Computed values

Formula  Space group  System  Functional  Calculated band gap [eV]  experiment
Zr2FeIr  P4/mmm  spins parallel  rev-vdW-DF2+SOC  0.0  -
rhombohedral PbZnH6  R-3m, rhombohedral  same cell size and shape as NiPbH6  vdW-DF-cx  0.0  -
orthorhombic NiNb2  Fmmm, orthorhombic  Fmmm ordered phase  r²SCAN+rVV10  0.0  -
tetragonal Pb4Se3Te  P4mm, tetragonal  -  GW (G0W0@r²SCAN)  0.7  -
Bi2Sn3As6  R3m  -  MGGAC  0.0  -
monoclinic Zn8Au3  C2/m, monoclinic  -  HISS  0.0  -
triclinic C4H12I4N2  P-1, triclinic  at a pressure of 8 GPa  DD-RSH-CAM  2.7  -
orthorhombic ZnBeGe2N4  Aem2, orthorhombic  -  DFT-HSE06  3.5  -
quartz (silica)  P3121, trigonal  -  rSCAN  6.3  band gap 9.0 eV (quartz, approximate)
monoclinic Rh4Y3CeP4  C2, monoclinic  +1% (001) biaxial strain  r²SCAN+rVV10  0.0  -
tetragonal AlGaAu2Y  P4/nmm, tetragonal  -  OFR2  0.0  -
orthorhombic cadmium diphosphide  -  -  DFT-HSE06  2.1  CdP2 (P43212): band gap 2.02 eV (single crystal, 293 K)